Calculated properties

PBE predicts that V2AlC MAX phase in P63/mmc has a unit-cell parameter a of 2.906 Å, a cell length c of 13.13 Å, a volumetric mass density of 4.872 g/cc and an average nearest-neighbour interatomic distance of 2.196 Å. When V2AlC (P63/mmc) is measured, a = 2.911, c = 13.101 Å (single crystal, single-crystal X-ray diffraction) and the density is 4.81 g/cm³ (polycrystal).
PET-OMAD-S (machine-learned potential) gives hafnium carbide in Fm-3m (fixed NbC cell) a longitudinal acoustic velocity (polycrystalline average) of 6.766 km s⁻¹, a shear sound speed (polycrystalline) of 3.814 km s⁻¹ and a ΘD (elastic) of 567.5 K. As measured, unstrained HfC (NaCl type, Fm-3m) has a Debye temperature of 461 K (298 K, diffraction, X-ray Debye-Waller factors).